Simulation summary

In experiments on Ir (Fm-3m), the volume is 14.15 Å³/atom (diffraction). With PET-OMAD-S (machine-learned potential), we obtain for Ir [R-3m] a V/N of 14.0 Å3/atom. With PBEsol+DMFT, we obtain for rhombohedral V<sub>2</sub>Se<sub>3</sub> [R-3c] (remark: not the ground state) a largest persistent d-electron local moment in the paramagnet of 1.266 Bohr magnetons, a largest instantaneous d-shell magnetic moment of 2.163 Bohr magnetons and a ratio of the quasiparticle effective mass to the band mass of 2.746. With DFT (PBEsol), we obtain for monoclinic CsRbH<sub>4</sub>As<sub>2</sub> [Pm] a computed bandgap energy of 1.42 eV. Calculations on orthorhombic lanthanum copper oxysulfide (LaCuOS) [Cmme] with DFT (PBEsol) yield an incompressibility of 82 GPa. With DFT (PBEsol), we obtain for monoclinic La<sub>2</sub>Fe<sub>2</sub>Si<sub>2</sub>C [C2/m] a density of states within about 0.4 eV of the Fermi energy of 0.537 states/eV per atom and a maximum phonon frequency at Γ (simulation cell) of 826.8 1/cm. Calculations on hexagonal gallium nitride (+2.25% shear deformation between [1-100] and [11-20]) with DFT (PBEsol) yield a lowest zone-center optical phonon frequency (negative if imaginary) of 136.1 1/cm. With r2SCAN meta-GGA, we obtain for rhombohedral BaLa<sub>2</sub>ZrO<sub>6</sub> [R3] an elastic Debye temperature θ<sub>D</sub> of 332.2 K. With DFT (PBEsol), we obtain for orthorhombic Al<sub>3</sub>Ga<sub>2</sub>PAs<sub>4</sub> [Imm2] (at 1 GPa) (remark: without LO-TO splitting) a highest optical phonon frequency at Γ of 421 1/cm. With PET-MAD-S 1.6 (machine-learned potential), we obtain for rhombohedral Pb<sub>4</sub>SnS<sub>4</sub>Se [R-3m] (biaxial ε<sub>∥</sub> = +2%, (0001) plane) a V/N of 27.4 Å3/atom. With GFN1-xTB (tight binding), we obtain for trigonal Al<sub>2</sub>PAs [P3m1] (biaxial ε<sub>∥</sub> = -2.4%, (0001) plane) a V/N of 20.7 Å3/atom. With MACE-MPA-0 (machine-learned potential), we obtain for YMn2In [R3m] a formation energy per atom of -0.06 eV per atom. Calculations on tetragonal MgZnS<sub>2</sub> [I-42d] with PET-OMAD-S+D3(BJ) (machine-learned potential) yield a ΔE relative to R3m of -8.47 meV atom⁻¹. Calculations on Au3Li [P4/mmm] (on the lattice of Au3Zn) with DFT-LDA (remark: doubtful) yield an average v<sub>F</sub> of 8.915 10⁵ m/s. Calculations on Zr4In3 [P6/mmm] with HSE03 yield a computed bandgap energy of 0.00 eV. Calculations on monoclinic bismuth ferrite (BiFeO<sub>3</sub>) [Pm] with RPA@r²SCAN (remark: not the ground state) yield a formation energy per atom of -1.47 eV per atom. Calculations on hexagonal CdAgBi [P6<sub>3</sub>mc] with r2SCAN meta-GGA yield a cell length a of 4.599 Å, a lattice constant c of 8.379 Å, a density ρ of 9.290 g/cc and an average nearest-neighbor distance of 2.900 Å.